Calculated properties

1. Ir3Ni2Si10 (iridium nickel silicide) [I4/mmm]: PET-OMat-S (machine-learned potential) lowest optical-branch frequency at the BZ center (negative for an imaginary mode) 57.65 cm⁻¹
2. Pt-Pd-Ni compound PtPdNi2 [C2/m]: r2SCAN N(E) within ~0.2 eV of E_F 0.664 states/eV per atom, average electron speed at the Fermi level 4.512 10⁵ m/s, spin polarisation of the electronic states near the Fermi level -51.83 %, maximum local spin moment 0.943 μ_B
3. ZrNbSi2 (zirconium niobium silicide) [Pmmm], under 7.5 GPa: PBE N(E) within ~0.2 eV of E_F 0.551 states/eV per atom
4. CrMn2GaN [Pmm2]: SevenNet-l3i5 (machine-learned potential) cell volume per atom 10.9 Å³ per atom
5. In2GaP3 (indium gallium phosphide) [I-4m2]: r2SCAN cell volume per atom 23.8 Å³ per atom
6. Y2TaNbO8 [P2], at 4 GPa: LDA hole conductivity effective mass (directional harmonic mean) 1.775 m0
7. CdV2O6 (cadmium vanadium oxide) [C2/m]: PBE (remark: doubtful) average electron effective mass 3.97 m0
8. Mg-Zn-Pb compound Mg2ZnPb2 [P2/c]: rev-vdW-DF2 computed band-gap energy 0.00 eV
9. MgCdPb2O4 [I4mm]: r2SCAN+rVV10+SOC hole conductivity effective mass (directional harmonic mean) 1.099 m0
10. RbV8O16 (rubidium vanadium oxide) [P-1]: PBE+U maximum local spin moment 1.490 μ_B
11. PbFeO2 [P4/mmm]: PBEsol c12 116.3 GPa, c13 83.57 GPa, c33 202.5 GPa, c44 32.71 GPa, maximum local spin moment 3.356 μ_B
12. BaMgTi2O6 (barium magnesium titanium oxide) [Amm2]: PBE cell volume per atom 13.0 Å³ per atom
13. TiHfCSi [Pmn21], +2.4% isotropic strain within the (001) plane: PBEsol N(E) within ~0.2 eV of E_F 0.389 states/eV per atom, energy relative to the unstrained structure 17.95 meV atom⁻¹, average in-plane stress (tensile positive) 8.471 GPa
14. Hf6BiSb (hafnium bismuth antimonide) [P-6m2]: PBE heat of formation -0.10 eV atom⁻¹
15. Cd3SeTe2 [P3m1], +0.5% uniaxial strain along [1-100]: PET-MAD-S 1.6 (machine-learned potential) cell volume per atom 33.1 Å³ per atom
16. VSbCl [P3m1]: vdW-DF-cx (remark: not the ground state) cell volume per atom 21.0 Å³ per atom
17. ZrHfP2Br2, ultrathin sheet: HSE06@PBE computed band-gap energy 2.91 eV
18. Co3NiSi4 (cobalt nickel silicide) [R3], +1.5% isotropic strain within the (0001) plane: WC N(E) within ~0.2 eV of E_F 0.397 states/eV per atom, energy relative to the unstrained structure 6.323 meV atom⁻¹, average in-plane stress (tensile positive) 6.094 GPa
19. TlKTeI6 [P42/mmc], under 3 GPa: PET-OMat-S (machine-learned potential) cell volume per atom 37.9 Å³ per atom
20. AuCuGe2 [P-3m1], -1% biaxial strain in the (10-10) plane: vdW-DF-cx N(E) within ~0.2 eV of E_F 0.343 states/eV per atom, average electron speed at the Fermi level 10.14 10⁵ m/s
21. TiVO4 (titanium vanadium oxide), ultrathin sheet, uniaxial strain ε_yy = -0.75%, y in-plane and ⊥ shortest lattice vector: PBE N(E) within ~0.2 eV of E_F 0.617 states/eV per atom, spin polarisation of the electronic states near the Fermi level 100 %, maximum local spin moment 0.962 μ_B, energy relative to the unstrained structure 0.770 meV atom⁻¹, 2D uniaxial stress σ (positive in tension) -0.931 N/m
22. Ruddlesden-Popper HfSr2O4 [I4/mmm]: HSE06@PBE computed direct band gap 5.546 eV
23. Co2InAlO5 (cobalt indium aluminum oxide) [P63/mmc]: PBE+U maximum local spin moment 2.700 μ_B
24. Ru-Cu-Al compound Ru2CuAl [Pmn21], +4.5% isotropic strain within the (001) plane: r2SCAN computed band-gap energy 0.00 eV
25. wurtzite ZnO [P63mc]: PBE (remark: without LO-TO splitting) highest optical phonon frequency at Γ 511 cm⁻¹ [experimental value: highest zone-centre phonon 552 cm⁻¹ (the silent B1 mode, at 10 K, by inelastic neutron scattering, on a single crystal)]
26. 1T-PtSe2: PBE+D3(BJ) (remark: without LO-TO splitting) highest optical phonon frequency at Γ 217 cm⁻¹
27. Li3Ga2FeS6 (lithium gallium iron sulfide), ultrathin sheet: HSE06 (remark: not the ground state) maximum local spin moment 3.783 μ_B
28. Co-Ru-Ni compound Co3Ru3Ni2 [Pmm2]: PET-OMat-S (machine-learned potential) G_H 121.0 GPa, Young's modulus (Voigt–Reuss–Hill average) 303.6 GPa, Poisson's ratio ν_H in the Hill approximation 0.255, polycrystalline longitudinal sound velocity 5.906 km s⁻¹, aggregate shear-wave velocity V_S 3.389 km s⁻¹, Θ_D (elastic) 492.7 K
29. MgLa2GeO6 [P4/mmm]: PBEsol cell volume per atom 11.5 Å³ per atom
30. Mg3ZnO4 (magnesium zinc oxide) [P4/mmm]: rigid-ion Morse (force field) bulk modulus 173 GPa
31. W2Ta2Ge3Si5 [Pm], +3.6% [001] uniaxial strain: PET-OMAD-S (machine-learned potential) cell volume per atom 14.8 Å³ per atom
32. HfO2 (hafnium oxide) [P3121]: PBEsol relative energy (rutile phase = 0) 347.7 meV atom⁻¹